Simulation summary

When Co3P4 [C2/m] is calculated with r²SCAN+rVV10, the volume is 12.0 Å³ per atom.

When Ga2HfTaN5 [Pmn21] is calculated with r2SCAN, the volume is 11.8 Å³ per atom.

When In3Ge3Te5 [P1] is calculated with r²SCAN+rVV10, the volume is 32.5 Å³ per atom.

We ran r2SCAN on ZrMoGa3 [Cmme] and found that its volume is 16.7 Å³ per atom.

We ran r²SCAN+rVV10 on In2WN2 [P63/mmc] and found that its volume is 15.2 Å³ per atom.

When SiF4 [I-43m] is calculated with r²SCAN+rVV10, the volume is 14.4 Å³ per atom. In the lab, SiF4 (I-43m) shows a volume of 15.83 Å³/atom (diffraction).

When Ti7B3 [P63/mcm] is calculated with r2SCAN, the volume is 13.1 Å³ per atom.

When BaCa2LaMnFeNb2O12 [Cc] is calculated with r²SCANh, the volume is 12.7 Å³ per atom.

When Sb4As2Te3 [P3m1] is calculated with r²SCAN+rVV10, the volume is 28.9 Å³ per atom.

When YCF7 [P-3] is calculated with r²SCAN+rVV10, the volume is 14.8 Å³ per atom.

When FePd2 [Cmcm] (spin polarisation off) is calculated with r2SCAN, the volume is 13.4 Å³ per atom.

When Ni2PdCu [P4/mmm] is calculated with r2SCAN, the volume is 11.9 Å³ per atom.

We ran r2SCAN on TaRhZn [P4/mmm] and found that its volume is 15.1 Å³ per atom.

When Rb2BeO2 [I4/mmm] is calculated with r2SCAN, the volume is 20.9 Å³ per atom.

We ran HSE06 on CsNa7S20 [C2/c] and found that its volume is 25.8 Å³ per atom.

When ThFe2GeC [P63/mmc] is calculated with r2SCAN, the volume is 16.2 Å³ per atom.